First-principles data

With r²SCAN, we obtain for a tetragonal Mn4 Si2 Zr1(201) slab [P42/mnm] a work function of 4.19 eV. Calculations on monoclinic S1 Sb4 Se5 [P21/c] with r²SCAN+rVV10 yield a net magnetic moment of 0.00 μB per atom. Calculations on ZrFe3Co8Al4 [I4/mmm] with r²SCAN yield a largest atomic moment of 3.00 μB, a magnetisation of 0.98 T, a size of the spin polarisation at Fermi level of 96 % and a lead of parallel spins over the best other order of 121 meV per magnetic atom. Experimentally, YCuS2 (Pnma) has a volume of 21.06 Å³/atom (diffraction). With r²SCANh, we obtain for YCuS2 [P3m1] a volume of 20.4 Å³ per atom. With r²SCAN+rVV10, we obtain for tetragonal Fe2 Pd1 S4 [P4122] a volume of 17.2 Å³ per atom. With GGA-PBEsol, we obtain for the (10-10) surface of Zr3O [P6/mmm] a work function of 3.89 eV. Calculations on trigonal Fe6 Ga2 Ir3 O18 Sc1 [P-31m] with r²SCAN yield a volume of 10.8 Å³ per atom. Calculations on orthorhombic Be2 N6 Si3 Zn1 [C222] with r²SCAN yield a net magnetic moment of 0.00 μB per atom. With r²SCAN+rVV10, we obtain for a rhombohedral potassium metaantimonate(0001) slab [R-3] an ionization potential of 4.18 eV. Calculations on monoclinic Cr1 Li2 Mn1 O5 Sc1 [Cc] with r²SCAN yield a net magnetic moment of 0.30 μB per atom. Calculations on tetragonal In2 N4 Zn3 [P42/nmc] with r²SCAN yield a formation energy of -0.05 eV per atom. Calculations on K2PtO4 [I4/mmm] with r²SCAN yield a density of 4.16 g/cm³, an energy above competing phases of 221 meV/atom and a cohesive energy of 3.56 eV/atom. With r²SCAN+rVV10, we obtain for tetragonal C1 O2 Ti4 [I4/mmm] a volume of 11.0 Å³ per atom. Calculations on triclinic Ag2 Co1 F3 O4 S1 [P1] with HSE yield a computed band gap of 1.99 eV. With r²SCAN, we obtain for SrAg3GaSe4 [C2/c] a density of 6.23 g/cm³, an energy above competing phases of 43 meV/atom and a cohesive energy of 3.37 eV/atom. Calculations on trigonal Fe1 Ge2 Y1 Zn1 [P3m1] with r²SCAN yield a density of 6.00 g/cm³, an energy above competing phases of 164 meV/atom, a cohesive energy of 3.93 eV/atom and a states at Fermi level of 0.19 per eV per atom. With r²SCAN+rVV10, we obtain for tetragonal S5 Si2 [I41/acd] a density of 1.98 g/cm³, an energy above competing phases of 76 meV/atom and a cohesive energy of 4.14 eV/atom. With r²SCAN, we obtain for tetragonal Mo1 Ni2 Si2 [I4/mmm] (remark: the magnetic order is undecided) a net magnetic moment of 0.17 μB per atom. With r²SCAN, we obtain for Sc2Zr2O7 [Amm2] a volume of 11.7 Å³ per atom. Calculations on monoclinic Au1 Sb3 Ti2 Zn1 [Cm] with r²SCAN+rVV10 yield a volume of 20.1 Å³ per atom. Calculations on a cubic Fe2 Mn1(111) slab [Fd-3m] with r²SCAN yield a surface energy of 2.19 J/m². With r²SCAN+rVV10, we obtain for Sr2AuHg [Fm-3m] a net magnetic moment of 0.00 μB per atom. Calculations on triclinic Ru2 Se4 Sn1 [P1] with r²SCAN+rVV10 yield a density of 7.72 g/cm³, an energy above competing phases of 183 meV/atom and a cohesive energy of 4.27 eV/atom. With r²SCAN+rVV10, we obtain for rhombohedral Bi2 O5 Zr1 [R-3m] a net magnetic moment of 0.00 μB per atom.